Formula	Space group	Case	Theory	Remark	Result	measured
Co2PdSi6	P-3m1	-	DFT-PBE	-	cell volume per atom 14 Å3/atom	-
CdSnO2	P4/mmm, no. 123	-	RPBE	-	ΔHf -0.9 eV/atom	-
MoSiC2	P-4m2, no. 115	-	vdW-DF-cx	-	cell volume per atom 12 Å3/atom	-
CoCu3	P-6m2	-	MACE-MPA-0 (machine-learned potential)	-	bulk elastic modulus 144 GPa	-
fluorite HfH2	-	-	DFT (LDA)	doubtful: the cell is unstable against strain in DFT	C11 105.6 GPa; C12 201.4 GPa; C44 -44.53 GPa	-
SnPbSi6	R3m, no. 160	biaxial ε∥ = -0.5%, (0001) plane	optB88-vdW	-	energy relative to the unstrained structure 0.575 meV per atom; direction-averaged in-plane stress σip (positive for tension) -0.772 GPa	-
InAlO3	P6_3/mmc, no. 194	biaxial ε∥ = -1.5%, (0001) plane	DFT-r2SCAN	-	ε⊥ (normal to the (0001) plane) 1.280 %	-
Fe2PtPd	P4/mmm, no. 123	-	MACE-MPA-0 (machine-learned potential)	-	cell volume per atom 14 Å3/atom	-
Pb4SnSe4Te	R3m, no. 160	-	r²SCAN+rVV10	-	calculated VBM–CBM gap 0.5 eV	Pb4SnSe4Te (alloy, Fm-3m): band gap = 0.14 eV (300 K, handbook value)
ordered Mg0.25Zn0.75S	P3m1, no. 156	uniaxially strained by -1.2% along [0001]	DFT-PBEsol	-	energy relative to the unstrained structure 1.031 meV per atom; uniaxial stress σ (positive in tension) -1.290 GPa	-
D022 TiAl3	-	[110] axis strained by -2.4%, remaining dimensions unchanged	EAM (force field)	doubtful: it relaxed to a cell whose proportions differ from the given one's by over 8%	energy relative to the unstrained structure 3.210 meV per atom; uniaxial stress σ (positive in tension) -2.694 GPa	-
HfSnGe2O8	Cm, no. 8	-	PBEsol0	-	calculated direct band gap 4.874 eV	-